[DFT (LDA)] InScSTe2, sheet, +1% biaxial strain in its plane (remark: doubtful): CBM depth below vacuum = 4.91 eV
[PBE+D3(BJ)] Zn7MgO8 in P3m1: calculated minimum direct band gap = 1.183 eV
[RPBE] zinc-blende SiGe (remark: without LO-TO splitting): highest-frequency Γ mode without LO–TO splitting = 394 cm⁻¹; vs expt.: Si0.5Ge0.5 (diamond-type random alloy, Fd-3m): highest zone-centre phonon 490 cm⁻¹ (film, 300 K, Raman scattering)
[DFT-PBEsol] In2AlN3 in Immm: polycrystalline shear wave velocity = 4.020 km/s, θ_D from elastic constants = 593.4 K
[MACE-MPA-0 (machine-learned potential)] Al5GaN3P3 in P3m1: K_0 = 117 GPa
[B3LYP] zinc-blende mercury telluride: calculated band gap = 0.51 eV; vs expt.: band gap 0.0 eV (300 K)
[DFT-PBEsol] CeYLu2O6 in R32: average DOS within approximately ±0.2 eV of the Fermi level = 0.757 states/eV per atom, spin polarization around the Fermi energy = 100 %, max. atomic spin moment m_s = 0.945 μ_B
[DFT (LDA)] In4Se3S in P-6m2: E_f = -0.54 eV per atom
[DFT-PBE] Sm6Co2In in Immm: lattice parameter a = 9.530 Å, unit-cell edge length b = 9.935 Å, unit-cell parameter c = 10.16 Å
[DFT (r2SCAN)] Fe4InAuSe8 in F-43m: magnetization M = 0.58 μ_B/atom
[GLLB-SC] wurtzite AlN in P63mc, +1% biaxial strain in the (0001) plane: calculated minimum direct band gap = 5.986 eV; vs expt.: unstrained AlN (hexagonal, P63mc): band gap 6.28 eV (0 K)
[DFT (r2SCAN)] Ga4SeS3, two-dimensional structure, +1.6% in-plane uniaxial strain perpendicular to the shortest lattice vector, other dimensions fixed: electron effective mass m* = 0.21 m₀
[SevenNet-l3i5 (machine-learned potential)] GaAlCu2O4 in P-3m1 (remark: without LO-TO splitting): highest-frequency Γ mode without LO–TO splitting = 760 cm⁻¹
[PET-OMat-S (machine-learned potential)] Al4CuRu in P4/nmm, (001)-plane biaxial strain: -1%: strain energy E_s = 1.204 meV atom⁻¹, half-trace of the in-plane stress tensor (compression negative) = -1.148 GPa
[MACE-MPA-0 (machine-learned potential)] InScN2 in R-3m, uniaxially strained by -4.5% along [0001]: strain energy E_s = 19.83 meV atom⁻¹, applied uniaxial stress (σ > 0 for tension) = -11.79 GPa
[DFT-PBE] Bi4Mn2CaSr in P4mm, uniaxially strained by +1.2% along [100] (remark: not the ground state): unit-cell parameter c = 10.91 Å, mass per unit volume = 7.682 g/cm3, mean NN distance = 3.097 Å, distance from manganese to the closest atom in its first coordination shell = 2.835 Å, distance from manganese to the furthest atom in its first coordination sphere = 2.847 Å, average transverse strain = -0.428 %
[PET-MAD-S 1.6 (machine-learned potential)] WNb3O8 in P2/m: volume per atom = 11.6 A^3/atom
[DFT-PBE] TaW6Mo in P2/m, +2% biaxial strain in the (001) plane: average DOS within approximately ±0.2 eV of the Fermi level = 0.419 states/eV per atom, strain energy E_s = 18.66 meV atom⁻¹, half-trace of the in-plane stress tensor (compression negative) = 9.132 GPa
[DFT (r2SCAN)] GaAlP2 in R3m: hole effective mass (harmonic mean over directions) = 0.282 m₀, modulus of rigidity (Hill average) = 55.22 GPa, isotropic Young's modulus in the Voigt–Reuss–Hill (VRH) scheme = 137.5 GPa, elastic stiffness c11 = 173.0 GPa, elastic stiffness c12 = 53.24 GPa
[r2SCAN+D3(BJ)] Mo2W2Se3Te5 in Pm, (001)-plane biaxial strain: -1.5%: distance from molybdenum to the furthest atom in its first coordination sphere = 2.819 Å, strain component in the direction normal to (001) = 1.604 %
[DFT-PBEsol] NbCrN2 in R-3m: magnetization M = 0.46 μ_B/atom
[DFT-PBE] AgAl in P4/mmm: volume per atom = 17.1 A^3/atom; vs expt.: AgAl (R-3m): volume 17.18 Å³/atom (diffraction)
[DFT-PBEsol] RuTiSr2O6 in I4/m, uniaxial [001] strain of +3%, laterally clamped: mean NN distance = 2.104 Å, distance from oxygen to the closest atom in its first coordination shell = 1.945 Å, distance from oxygen to the furthest atom in its first coordination sphere = 2.015 Å
[GLLB-SC] Be4Se3S in P-43m, (111)-plane biaxial strain: -3%: calculated minimum direct band gap = 3.790 eV